Relaxed structures from a DFT study of Fe on Li's site in LiNbO3 (R3c)

They can include metastable forms and reference structures, such as a clean host or a free molecule. Learned potentials proposed many of the starting structures, and made any amorphous part.

A periodic cell (FeLi15Nb16O48, charge -2, atomic moments summing to 4.9 μB), relaxed in r2SCAN with forces of up to 0.12 eV/Å left:
80
Lattice="-5.1376 -8.8986 0 -10.2753 0 0 -5.1376 -2.9662 -9.2559" pbc="T T T"
Li -17.969 -7.407 -9.254
Fe -5.253 -2.899 -9.017
Nb -17.949 -10.4 -8.611
Nb -12.804 -10.4 -8.632
Nb -15.395 -6.006 -8.61
Nb -10.267 -5.972 -8.604
O -14.538 -10.566 -7.677
O -9.414 -10.501 -7.657
O -14.425 -7.334 -7.672
O -9.284 -7.308 -7.67
O -11.969 -6.112 -7.673
O -6.818 -6.094 -7.662
O -11.879 -2.856 -7.667
O -17.319 -8.857 -7.622
O -12.153 -8.875 -7.641
O -14.731 -4.43 -7.62
O -9.632 -4.421 -7.625
O -6.793 -2.932 -7.589
Li -15.404 -8.935 -6.965
Li -10.269 -8.882 -6.923
Li -12.819 -4.467 -6.947
Li -7.748 -4.509 -6.917
Nb -12.808 -7.418 -6.287
Nb -7.664 -7.411 -6.288
Nb -5.124 -2.977 -6.267
Nb -10.215 -2.944 -6.31
O -16.102 -10.312 -5.356
O -16.291 -7.574 -5.354
O -11.154 -7.58 -5.359
O -13.526 -5.877 -5.36
O -8.402 -5.862 -5.351
O -13.72 -3.122 -5.352
O -10.979 -10.318 -5.322
O -13.826 -8.748 -5.325
O -8.7 -8.727 -5.307
O -11.262 -4.281 -5.324
O -6.11 -4.312 -5.268
O -8.592 -3.138 -5.344
Li -17.964 -10.364 -4.66
Li -10.26 -5.919 -4.657
Li -12.84 -10.381 -4.629
Li -15.377 -5.937 -4.647
Nb -15.403 -8.93 -3.974
Nb -10.263 -8.933 -3.977
Nb -12.801 -4.459 -4.005
Nb -7.686 -4.489 -3.967
O -4.251 -4.608 -3.054
O -11.961 -9.057 -3.018
O -6.819 -9.062 -3.047
O -14.737 -7.37 -3.024
O -9.622 -7.378 -2.991
O -11.863 -5.821 -3.05
O -6.736 -5.838 -3.032
O -9.393 -4.616 -3.028
O -12.168 -2.926 -2.988
O -7.055 -2.928 -2.992
O -9.288 -1.378 -3.049
O -4.148 -1.377 -3.036
Li -12.838 -7.411 -2.348
Li -7.703 -7.44 -2.336
Li -10.256 -2.977 -2.331
Li -5.146 -2.976 -2.343
Nb -10.237 -5.925 -1.681
Nb -5.065 -5.89 -1.706
Nb -7.674 -1.479 -1.663
Nb -2.551 -1.488 -1.673
O -6.128 -7.258 -0.752
O -13.588 -8.847 -0.705
O -8.398 -8.824 -0.742
O -11.286 -7.249 -0.689
O -13.718 -6.086 -0.731
O -8.619 -6.085 -0.705
O -10.986 -4.367 -0.727
O -5.829 -4.387 -0.73
O -8.715 -2.807 -0.697
O -3.553 -2.807 -0.683
O -11.153 -1.577 -0.718
O -6.031 -1.639 -0.721
Li -10.25 -8.877 -0.015
Li -7.686 -4.441 -0.019

A periodic cell (FeLi15Nb16O48, charge +6, atomic moments summing to 1.2 μB), relaxed in r2SCAN with forces of up to 0.22 eV/Å left:
80
Lattice="-5.1376 -8.8986 0 -10.2753 0 0 -5.1376 -2.9662 -9.2559" pbc="T T T"
Li -12.738 -7.41 -9.174
Li -10.2 -2.993 -9.231
Fe -5.113 -2.993 -9.027
Nb -17.82 -10.348 -8.571
Nb -12.884 -10.287 -8.581
Nb -15.486 -6.067 -8.538
Nb -10.256 -5.933 -8.526
O -9.405 -10.698 -7.793
O -14.744 -4.325 -7.809
O -6.542 -2.864 -7.784
O -12.144 -8.835 -7.654
O -11.942 -6.127 -7.675
O -14.441 -10.589 -7.623
O -17.27 -8.864 -7.619
O -14.424 -7.261 -7.619
O -9.249 -7.304 -7.647
O -6.844 -6.107 -7.632
O -9.559 -4.394 -7.65
O -11.799 -2.839 -7.637
Li -10.269 -8.923 -7.034
Li -12.819 -4.441 -7.012
Li -7.666 -4.42 -6.993
Li -15.339 -8.927 -6.855
Nb -12.805 -7.355 -6.19
Nb -7.74 -7.411 -6.228
Nb -10.205 -3.04 -6.216
Nb -5.106 -2.96 -6.093
O -8.709 -8.831 -5.361
O -13.845 -8.729 -5.367
O -16.016 -10.353 -5.342
O -10.98 -10.334 -5.315
O -16.314 -7.618 -5.347
O -11.141 -7.585 -5.31
O -13.491 -5.823 -5.338
O -6.071 -4.354 -5.288
O -11.224 -4.345 -5.3
O -8.529 -3.204 -5.34
O -13.687 -3.098 -5.313
O -8.352 -5.915 -5.247
Li -12.893 -10.365 -4.785
Li -17.887 -10.354 -4.656
Li -15.345 -5.97 -4.672
Li -10.265 -5.933 -4.622
Nb -10.196 -8.847 -3.973
Nb -15.379 -8.874 -3.917
Nb -7.669 -4.506 -3.882
Nb -12.754 -4.403 -3.915
O -6.799 -9.097 -3.072
O -9.246 -1.36 -3.066
O -11.937 -8.994 -3.006
O -14.694 -7.342 -3.041
O -9.568 -7.346 -3.006
O -11.785 -5.767 -2.993
O -4.181 -4.65 -2.976
O -9.328 -4.614 -2.958
O -12.121 -2.893 -2.972
O -4.154 -1.333 -2.984
O -6.701 -5.831 -2.938
O -7.021 -2.912 -2.935
Li -7.686 -7.456 -2.359
Li -12.826 -7.303 -2.413
Li -10.227 -2.916 -2.391
Li -5.081 -2.988 -2.284
Nb -7.533 -1.389 -1.782
Nb -5.03 -5.872 -1.65
Nb -2.637 -1.43 -1.652
Nb -10.236 -5.93 -1.643
O -8.342 -8.795 -0.736
O -11.256 -7.321 -0.726
O -13.694 -6.168 -0.704
O -8.534 -6.102 -0.71
O -5.758 -4.425 -0.684
O -10.922 -4.342 -0.724
O -8.693 -2.809 -0.719
O -3.531 -2.801 -0.703
O -6.029 -1.638 -0.686
O -13.757 -8.978 -0.638
O -5.897 -7.527 -0.637
O -11.073 -1.41 -0.627
Li -2.616 -4.441 -0.035

A periodic cell (FeLi15Nb16O48, charge -3, atomic moments summing to 2.1 μB), relaxed in r2SCAN with forces of up to 0.22 eV/Å left:
80
Lattice="-5.1376 -8.8986 0 -10.2753 0 0 -5.1376 -2.9662 -9.2559" pbc="T T T"
Fe -5.142 -2.91 -8.975
Nb -18.018 -10.438 -8.627
Nb -12.768 -10.418 -8.633
Nb -10.263 -5.964 -8.614
Nb -15.387 -5.93 -8.619
O -14.415 -7.31 -7.673
O -9.291 -7.287 -7.662
O -11.956 -6.096 -7.666
O -6.804 -6.077 -7.66
O -11.88 -2.853 -7.67
O -14.514 -10.569 -7.65
O -9.458 -10.428 -7.59
O -17.345 -8.854 -7.616
O -12.158 -8.87 -7.637
O -14.654 -4.409 -7.58
O -9.628 -4.408 -7.636
O -6.757 -2.969 -7.603
Li -15.409 -8.928 -7.017
Li -10.288 -8.84 -6.894
Li -12.796 -4.465 -6.902
Li -7.738 -4.504 -6.919
Nb -12.834 -7.411 -6.308
Nb -7.636 -7.429 -6.321
Nb -10.22 -2.928 -6.323
Nb -5.112 -2.96 -6.239
O -16.109 -10.307 -5.357
O -11.164 -7.581 -5.369
O -8.401 -5.864 -5.351
O -10.996 -10.318 -5.305
O -13.827 -8.746 -5.32
O -8.702 -8.71 -5.296
O -16.279 -7.567 -5.35
O -13.521 -5.868 -5.343
O -11.254 -4.283 -5.322
O -6.099 -4.313 -5.271
O -13.701 -3.104 -5.326
O -8.595 -3.138 -5.346
Li -12.843 -10.384 -4.65
Li -17.963 -10.349 -4.657
Li -15.377 -5.923 -4.636
Li -10.26 -5.926 -4.641
Nb -15.396 -8.924 -3.981
Nb -10.259 -8.914 -3.984
Nb -12.794 -4.454 -3.989
Nb -7.703 -4.513 -3.992
O -9.297 -1.386 -3.058
O -11.965 -9.051 -3.027
O -6.818 -9.047 -3.048
O -14.723 -7.37 -3.023
O -9.628 -7.366 -2.987
O -11.859 -5.815 -3.038
O -6.714 -5.835 -3.036
O -9.383 -4.621 -3.018
O -4.237 -4.594 -3.044
O -12.156 -2.918 -2.986
O -7.05 -2.933 -3.002
O -4.147 -1.366 -3.035
Li -5.139 -2.977 -2.353
Li -12.821 -7.416 -2.346
Li -7.722 -7.427 -2.328
Li -10.257 -2.995 -2.32
Nb -5.068 -5.899 -1.701
Nb -7.653 -1.5 -1.7
Nb -2.551 -1.467 -1.675
Nb -10.244 -5.929 -1.635
O -13.592 -8.857 -0.751
O -8.406 -8.81 -0.743
O -11.267 -7.25 -0.672
O -6.098 -7.256 -0.738
O -13.697 -6.076 -0.741
O -8.601 -6.092 -0.705
O -10.975 -4.368 -0.721
O -5.828 -4.383 -0.726
O -8.704 -2.809 -0.702
O -3.541 -2.799 -0.681
O -11.149 -1.594 -0.733
O -6.018 -1.633 -0.732
Li -10.258 -8.865 -0.009
Li -12.807 -4.454 -0.021
Li -7.702 -4.449 -0.02

A periodic cell (FeLi37Nb38O114, charge +1, atomic moments summing to 3.9 μB), relaxed in r2SCAN with forces of up to 0.12 eV/Å left:
190
Lattice="7.7065 10.3818 4.6279 12.8441 -1.4831 -4.6279 -5.1376 11.8649 -4.6279" pbc="T T T"
Fe 7.7 10.386 -9.137
O 8.394 8.94 -7.72
O 6.111 10.508 -7.711
O 8.607 11.692 -7.727
Li 5.129 8.897 -6.945
Li 10.282 8.89 -6.946
Li 7.714 13.353 -6.949
Nb 10.289 5.927 -6.229
Nb 2.56 10.375 -6.23
Nb 7.705 10.38 -6.234
Nb 10.275 14.844 -6.23
O 12.161 3.027 -5.362
O 9.283 4.568 -5.358
O 6.814 5.749 -5.363
O 11.957 5.755 -5.357
O 4.455 7.475 -5.369
O 9.591 7.471 -5.374
O 1.574 9.017 -5.359
O 6.715 9.015 -5.376
O 11.851 9.019 -5.369
O -0.891 10.205 -5.359
O 4.244 10.206 -5.372
O 9.384 10.205 -5.378
O 1.885 11.926 -5.36
O 7.023 11.922 -5.378
O 12.166 11.925 -5.366
O 4.141 13.471 -5.365
O 9.286 13.467 -5.375
O 6.816 14.652 -5.368
O 11.954 14.654 -5.358
O 9.591 16.377 -5.359
O 11.852 17.917 -5.361
Li 10.278 2.976 -4.625
Li 2.57 7.415 -4.62
Li 7.708 7.413 -4.624
Li 12.847 7.418 -4.62
Li 0.009 11.86 -4.625
Li 5.138 11.867 -4.626
Li 10.279 11.866 -4.626
Li 7.706 16.315 -4.62
Li 12.838 16.312 -4.624
Nb 10.21 0.046 -3.939
Nb 7.711 4.452 -3.925
Nb 12.851 4.45 -3.919
Nb -0.001 8.894 -3.92
Nb 5.136 8.899 -3.925
Nb 10.277 8.896 -3.926
Nb 2.571 13.344 -3.925
Nb 12.841 13.35 -3.925
Nb -2.492 13.382 -3.941
Nb 7.709 13.35 -3.926
Nb 15.41 17.713 -3.938
Nb 10.272 17.802 -3.919
O 5.82 1.542 -3.051
O 10.961 1.542 -3.052
O 3.562 3.089 -3.053
O 8.7 3.085 -3.052
O 13.85 3.083 -3.052
O 11.171 4.266 -3.05
O 8.392 5.987 -3.05
O 6.131 7.537 -3.055
O 11.269 7.535 -3.053
O -1.684 8.71 -3.053
O 3.461 8.72 -3.053
O 8.599 8.717 -3.057
O 13.738 8.72 -3.051
O 5.821 10.44 -3.057
O 10.959 10.439 -3.056
O 16.097 10.438 -3.052
O -1.574 11.984 -3.053
O 3.56 11.986 -3.051
O 8.702 11.986 -3.057
O 0.891 13.17 -3.053
O 6.032 13.168 -3.056
O 11.17 13.17 -3.052
O 16.306 13.165 -3.052
O 8.393 14.889 -3.053
O 13.531 14.889 -3.052
O 0.996 16.437 -3.051
O 6.131 16.434 -3.05
O 3.464 17.617 -3.054
O 13.736 17.615 -3.053
O 10.957 19.35 -3.052
O 8.57 -0.159 -3.048
O 6.029 4.267 -3.047
O 3.255 5.99 -3.05
O 13.531 5.988 -3.046
O 0.992 7.536 -3.046
O 0.681 10.439 -3.05
O 13.841 11.985 -3.047
O -1.853 14.902 -3.045
O 3.252 14.892 -3.047
O 11.27 16.439 -3.05
O 16.404 16.397 -3.045
O 8.6 17.621 -3.047
Li 7.694 1.496 -2.297
Li 0.004 5.938 -2.307
Li 5.14 5.936 -2.308
Li 10.278 5.932 -2.31
Li 15.41 5.932 -2.307
Li 2.57 10.381 -2.31
Li 7.708 10.381 -2.313
Li 12.842 10.38 -2.309
Li 0.02 14.836 -2.296
Li 5.142 14.828 -2.309
Li 10.276 14.832 -2.31
Li 15.41 14.811 -2.295
Li 7.71 19.277 -2.307
Nb 0.022 2.998 -1.633
Nb 5.146 2.981 -1.625
Nb 10.277 2.968 -1.61
Nb 2.572 7.417 -1.611
Nb 7.706 7.421 -1.612
Nb 12.843 7.417 -1.611
Nb 17.948 7.418 -1.631
Nb 0.003 11.864 -1.61
Nb 5.143 11.864 -1.613
Nb 10.273 11.862 -1.613
Nb 15.398 11.864 -1.624
Nb 2.579 16.302 -1.625
Nb 7.708 16.312 -1.611
Nb 12.844 16.314 -1.61
Nb 5.153 20.735 -1.631
O 4.141 1.592 -0.752
O 1.879 17.866 -0.753
O 1.849 0.039 -0.737
O 1.688 2.789 -0.744
O 6.808 2.79 -0.734
O 4.455 4.505 -0.735
O 9.589 4.507 -0.738
O 1.576 6.054 -0.736
O 6.712 6.055 -0.737
O 11.852 6.052 -0.737
O 4.245 7.237 -0.731
O 9.382 7.236 -0.735
O 14.521 7.237 -0.734
O 1.886 8.957 -0.737
O 7.024 8.959 -0.739
O 12.163 8.956 -0.734
O 17.296 8.967 -0.745
O 4.145 10.505 -0.736
O 9.282 10.502 -0.739
O 14.423 10.503 -0.735
O 19.592 10.485 -0.738
O 1.679 11.691 -0.736
O 6.815 11.687 -0.738
O 11.952 11.684 -0.737
O 17.1 11.69 -0.75
O 4.458 13.408 -0.739
O 9.595 13.406 -0.737
O 14.732 13.401 -0.735
O 11.854 14.949 -0.737
O 1.581 14.957 -0.736
O 6.714 14.954 -0.734
O 4.244 16.139 -0.734
O 9.384 16.138 -0.736
O 7.026 17.856 -0.736
O 4.138 19.393 -0.746
O 1.677 20.635 -0.725
Li 2.572 4.462 0.006
Li 7.705 4.453 0.003
Li 5.141 8.902 -0.001
Li 10.275 8.9 -0.002
Li 15.404 8.895 0.005
Li 7.709 13.347 -0.003
Li 12.845 13.344 0.003
Li 2.574 13.351 0.003
Li 5.149 17.791 0.004
Nb 5.142 5.938 0.703
Nb 10.277 5.925 0.693
Nb 2.563 10.387 0.693
Nb 7.708 10.383 0.703
Nb 12.841 10.382 0.702
Nb 5.141 14.827 0.703
Nb 10.285 14.836 0.692
O 3.466 5.756 1.582
O 5.826 7.476 1.586
O 10.963 7.47 1.577
O 3.559 9.018 1.577
O 8.7 9.016 1.574
O 13.833 9.02 1.583
O 6.028 10.203 1.574
O 11.166 10.202 1.582
O 8.394 11.926 1.574
O 6.133 13.467 1.582
O 8.6 14.657 1.574
O 5.824 16.367 1.583
Li 7.722 7.416 2.284
Li 5.136 11.856 2.286
Li 10.272 11.872 2.283

A periodic cell (FeLi37Nb38O114, charge +3, atomic moments summing to 3.9 μB), relaxed in r2SCAN with forces of up to 0.10 eV/Å left:
190
Lattice="7.7065 10.3818 4.6279 12.8441 -1.4831 -4.6279 -5.1376 11.8649 -4.6279" pbc="T T T"
Fe 7.715 10.375 -9.138
O 8.32 9.072 -7.884
O 8.535 11.59 -7.867
O 6.131 10.519 -7.733
Li 5.125 8.904 -6.967
Li 10.277 8.902 -6.98
Li 7.708 13.345 -6.996
Nb 10.297 5.938 -6.24
Nb 2.556 10.357 -6.233
Nb 7.677 10.387 -6.198
Nb 10.257 14.841 -6.235
O 12.16 2.968 -5.364
O 9.276 4.579 -5.381
O 6.808 5.746 -5.384
O 11.953 5.741 -5.364
O 4.454 7.475 -5.386
O 9.58 7.491 -5.413
O 1.567 9.012 -5.358
O 6.724 8.995 -5.399
O 11.849 9.018 -5.387
O -0.906 10.209 -5.372
O 4.251 10.2 -5.393
O 9.379 10.213 -5.428
O 1.891 11.923 -5.37
O 7.001 11.929 -5.396
O 12.174 11.921 -5.376
O 9.266 13.448 -5.408
O 4.137 13.477 -5.377
O 11.942 14.637 -5.378
O 6.815 14.652 -5.383
O 9.598 16.379 -5.362
O 11.887 17.941 -5.366
Li 10.275 2.978 -4.651
Li 12.805 16.293 -4.656
Li 2.565 7.409 -4.629
Li 7.708 7.402 -4.635
Li 12.843 7.411 -4.632
Li 0.03 11.841 -4.65
Li 5.122 11.869 -4.632
Li 10.278 11.867 -4.643
Li 7.707 16.317 -4.63
Nb 10.184 0.057 -3.953
Nb -2.433 13.363 -4.018
Nb 15.365 17.666 -4.029
Nb 12.852 4.442 -3.922
Nb 7.726 4.451 -3.947
Nb -0.007 8.888 -3.921
Nb 5.119 8.892 -3.93
Nb 10.278 8.889 -3.942
Nb 2.562 13.324 -3.945
Nb 7.711 13.365 -3.932
Nb 12.836 13.354 -3.934
Nb 10.268 17.81 -3.922
O 5.814 1.541 -3.06
O 10.966 1.536 -3.083
O 3.553 3.085 -3.062
O 8.699 3.08 -3.074
O 13.851 3.07 -3.069
O 6.023 4.265 -3.058
O 11.166 4.26 -3.07
O 3.245 5.983 -3.056
O 8.389 5.987 -3.068
O 13.528 5.978 -3.054
O 6.127 7.536 -3.071
O 11.271 7.535 -3.067
O -1.701 8.715 -3.07
O 3.451 8.709 -3.056
O 8.596 8.717 -3.082
O 13.738 8.715 -3.064
O 0.677 10.44 -3.064
O 5.816 10.438 -3.076
O 10.951 10.44 -3.082
O 16.095 10.431 -3.069
O -1.585 11.972 -3.075
O 3.558 11.988 -3.062
O 8.7 11.988 -3.079
O 13.853 11.989 -3.052
O 0.883 13.171 -3.073
O 6.032 13.166 -3.07
O 11.171 13.173 -3.062
O 16.313 13.163 -3.056
O 8.393 14.898 -3.058
O 13.533 14.901 -3.079
O 0.991 16.443 -3.057
O 6.134 16.435 -3.056
O 11.276 16.443 -3.069
O 16.377 16.459 -3.055
O 3.468 17.616 -3.069
O 13.738 17.645 -3.081
O 10.957 19.363 -3.067
O 8.584 -0.15 -3.044
O 0.982 7.534 -3.048
O -1.895 14.856 -3.049
O 3.248 14.896 -3.05
O 8.605 17.624 -3.046
Li 7.687 1.501 -2.3
Li -0.005 5.942 -2.323
Li 5.14 5.946 -2.317
Li 10.277 5.932 -2.331
Li 15.4 5.918 -2.323
Li 2.57 10.374 -2.332
Li 7.706 10.382 -2.338
Li 12.834 10.381 -2.325
Li 0.01 14.838 -2.302
Li 5.151 14.82 -2.319
Li 10.272 14.834 -2.332
Li 15.409 14.813 -2.305
Li 7.715 19.275 -2.322
Nb 0.065 3.017 -1.696
Nb 5.165 3.012 -1.658
Nb 17.892 7.443 -1.696
Nb 2.6 16.267 -1.664
Nb 5.166 20.712 -1.675
Nb 10.28 2.964 -1.626
Nb 2.563 7.407 -1.61
Nb 7.706 7.42 -1.629
Nb 12.846 7.413 -1.616
Nb -0.004 11.862 -1.627
Nb 5.147 11.861 -1.625
Nb 10.27 11.858 -1.629
Nb 15.396 11.858 -1.639
Nb 7.702 16.315 -1.609
Nb 12.846 16.322 -1.633
O 1.798 0.03 -0.766
O 4.125 1.573 -0.775
O 1.684 2.783 -0.76
O 1.557 6.04 -0.753
O 9.38 7.231 -0.751
O 14.532 7.226 -0.754
O 7.023 8.96 -0.761
O 17.296 8.966 -0.754
O 4.141 10.504 -0.75
O 9.278 10.498 -0.761
O 6.819 11.684 -0.76
O 11.951 11.672 -0.754
O 17.147 11.656 -0.783
O 1.865 17.912 -0.792
O 4.133 19.409 -0.762
O 6.8 2.79 -0.746
O 4.449 4.495 -0.732
O 9.591 4.507 -0.748
O 11.852 6.05 -0.746
O 6.701 6.063 -0.746
O 4.236 7.234 -0.727
O 1.883 8.952 -0.74
O 12.168 8.953 -0.742
O 14.438 10.501 -0.738
O 1.682 11.69 -0.746
O 4.467 13.411 -0.744
O 9.597 13.405 -0.748
O 14.745 13.39 -0.746
O 1.582 14.973 -0.745
O 6.714 14.952 -0.725
O 11.853 14.95 -0.742
O 4.233 16.148 -0.726
O 9.379 16.133 -0.736
O 7.023 17.864 -0.746
Li 2.563 4.471 0.002
Li 7.699 4.461 -0.021
Li 5.146 8.907 -0.043
Li 10.27 8.898 -0.037
Li 15.388 8.881 -0.001
Li 7.712 13.331 -0.042
Li 12.851 13.329 -0.025
Li 2.581 13.359 -0.013
Li 5.159 17.798 -0.008
Nb 5.144 5.946 0.706
Nb 10.276 5.91 0.672
Nb 2.542 10.408 0.658
Nb 7.706 10.373 0.676
Nb 12.841 10.381 0.694
Nb 5.147 14.813 0.707
Nb 10.313 14.832 0.662
O 8.698 9.011 1.544
O 6.02 10.211 1.541
O 8.396 11.918 1.545
O 3.465 5.74 1.577
O 5.84 7.483 1.602
O 10.96 7.472 1.569
O 3.563 9.023 1.58
O 13.841 9.024 1.575
O 11.161 10.202 1.573
O 6.125 13.441 1.607
O 8.598 14.637 1.586
O 5.806 16.372 1.577
Li 7.742 7.407 2.201
Li 5.112 11.844 2.229
Li 10.273 11.858 2.237
O 6.868 8.945 3.902
O 6.878 11.788 3.917

A periodic cell (FeLi37Nb38O114, charge -1, atomic moments summing to 2.1 μB), relaxed in r2SCAN:
190
Lattice="7.7065 10.3818 4.6279 12.8441 -1.4831 -4.6279 -5.1376 11.8649 -4.6279" pbc="T T T"
Fe 7.716 10.385 -9.036
O 8.479 8.968 -7.612
O 6.103 10.418 -7.613
O 8.546 11.758 -7.607
Li 5.121 8.868 -6.907
Li 10.318 8.897 -6.906
Li 7.693 13.383 -6.901
Nb 10.257 5.945 -6.246
Nb 2.594 10.398 -6.246
Nb 7.707 10.384 -6.211
Nb 10.282 14.805 -6.246
O 12.16 3.013 -5.354
O 9.285 4.569 -5.358
O 11.953 5.747 -5.371
O 6.821 5.761 -5.354
O 4.459 7.472 -5.358
O 1.568 9.026 -5.373
O 11.853 9.023 -5.359
O -0.901 10.213 -5.352
O 1.885 11.925 -5.357
O 12.157 11.925 -5.356
O 4.148 13.463 -5.357
O 6.813 14.653 -5.358
O 11.957 14.655 -5.356
O 9.602 16.376 -5.373
O 11.864 17.923 -5.354
O 9.601 7.478 -5.339
O 6.722 9.001 -5.307
O 4.247 10.197 -5.336
O 9.397 10.218 -5.308
O 7.003 11.927 -5.307
O 9.277 13.473 -5.339
Li 10.269 2.969 -4.613
Li 2.572 7.432 -4.629
Li 7.716 7.418 -4.612
Li 12.834 7.412 -4.627
Li 0.006 11.876 -4.612
Li 5.136 11.862 -4.612
Li 10.276 11.872 -4.614
Li 7.721 16.307 -4.628
Li 12.853 16.311 -4.612
Nb 10.308 -0.017 -3.947
Nb 7.712 4.447 -3.925
Nb 12.839 4.459 -3.931
Nb 0.018 8.9 -3.932
Nb 5.159 8.895 -3.912
Nb 10.271 8.917 -3.913
Nb -2.598 13.333 -3.945
Nb 2.569 13.348 -3.924
Nb 7.696 13.334 -3.912
Nb 12.848 13.351 -3.924
Nb 10.272 17.784 -3.931
Nb 15.419 17.83 -3.944
O 1.003 7.533 -3.051
O 0.888 13.172 -3.05
O 16.439 16.439 -3.05
O 8.592 17.611 -3.052
O 8.589 -0.215 -3.05
O 5.827 1.541 -3.04
O 10.965 1.525 -3.041
O 3.569 3.085 -3.048
O 8.702 3.08 -3.05
O 13.825 3.103 -3.038
O 6.039 4.275 -3.045
O 11.165 4.272 -3.047
O 3.265 5.986 -3.041
O 8.397 5.988 -3.039
O 13.527 5.999 -3.049
O 6.128 7.52 -3.022
O 11.276 7.543 -3.044
O -1.655 8.722 -3.042
O 3.466 8.712 -3.043
O 8.603 8.718 -3.027
O 13.736 8.732 -3.043
O 0.689 10.442 -3.044
O 5.821 10.438 -3.025
O 10.977 10.444 -3.023
O 16.099 10.445 -3.047
O -1.588 11.988 -3.045
O 3.559 11.984 -3.04
O 8.701 11.988 -3.027
O 13.831 11.987 -3.045
O 6.02 13.182 -3.023
O 11.17 13.175 -3.04
O 16.305 13.172 -3.04
O -1.904 14.915 -3.05
O 3.256 14.88 -3.044
O 8.384 14.89 -3.042
O 13.538 14.891 -3.047
O 0.993 16.431 -3.041
O 6.124 16.426 -3.044
O 11.272 16.43 -3.045
O 3.459 17.616 -3.048
O 13.748 17.628 -3.045
O 10.954 19.316 -3.036
Li 7.718 1.463 -2.339
Li -0.001 5.95 -2.301
Li 5.144 5.924 -2.293
Li 10.282 5.938 -2.311
Li 15.404 5.919 -2.3
Li 2.573 10.377 -2.31
Li 7.709 10.381 -2.298
Li 12.851 10.389 -2.293
Li -0.018 14.836 -2.339
Li 5.133 14.831 -2.293
Li 10.273 14.833 -2.311
Li 15.432 14.845 -2.337
Li 7.727 19.275 -2.301
Nb 0.024 2.987 -1.631
Nb 5.144 2.96 -1.6
Nb 10.278 2.958 -1.613
Nb 2.573 7.419 -1.61
Nb 7.708 7.408 -1.601
Nb 12.844 7.416 -1.609
Nb 17.958 7.425 -1.629
Nb -0.006 11.871 -1.613
Nb 5.134 11.87 -1.601
Nb 10.286 11.869 -1.602
Nb 15.42 11.871 -1.6
Nb 2.564 16.315 -1.6
Nb 7.711 16.312 -1.61
Nb 12.857 16.319 -1.613
Nb 5.147 20.735 -1.631
O 1.861 0.054 -0.755
O 1.712 2.79 -0.755
O 17.282 8.986 -0.758
O 19.579 10.481 -0.753
O 4.13 19.374 -0.755
O 1.687 20.61 -0.751
O 4.168 1.606 -0.712
O 6.824 2.796 -0.726
O 4.461 4.511 -0.734
O 9.591 4.5 -0.73
O 6.724 6.046 -0.722
O 1.582 6.052 -0.734
O 11.853 6.051 -0.732
O 4.25 7.239 -0.73
O 9.388 7.234 -0.728
O 14.522 7.243 -0.734
O 1.884 8.958 -0.731
O 7.025 8.956 -0.732
O 12.159 8.959 -0.731
O 4.142 10.502 -0.729
O 9.285 10.504 -0.732
O 14.417 10.504 -0.734
O 1.673 11.691 -0.73
O 6.814 11.689 -0.73
O 11.956 11.698 -0.723
O 17.078 11.705 -0.707
O 4.446 13.403 -0.723
O 9.595 13.411 -0.729
O 14.722 13.411 -0.728
O 1.58 14.942 -0.727
O 6.714 14.95 -0.732
O 11.859 14.956 -0.729
O 4.247 16.132 -0.732
O 9.387 16.14 -0.731
O 1.879 17.837 -0.713
O 7.02 17.853 -0.736
Li 2.586 4.438 0.019
Li 7.707 4.447 0.021
Li 5.139 8.901 0.002
Li 10.277 8.898 0
Li 15.422 8.92 0.018
Li 2.568 13.352 0.021
Li 7.709 13.351 0
Li 12.851 13.35 0.02
Li 5.126 17.796 0.021
Nb 5.136 5.934 0.709
Nb 10.275 5.917 0.702
Nb 2.561 10.391 0.703
Nb 7.709 10.382 0.705
Nb 12.848 10.377 0.709
Nb 5.143 14.834 0.708
Nb 10.291 14.835 0.702
O 3.466 5.766 1.583
O 5.825 7.479 1.578
O 10.967 7.465 1.581
O 3.553 9.016 1.578
O 8.695 9.011 1.57
O 13.825 9.015 1.584
O 6.027 10.213 1.569
O 11.163 10.204 1.578
O 8.404 11.922 1.57
O 6.135 13.463 1.578
O 8.603 14.663 1.579
O 5.833 16.362 1.585
Li 7.711 7.407 2.316
Li 5.137 11.867 2.309
Li 10.285 11.87 2.309
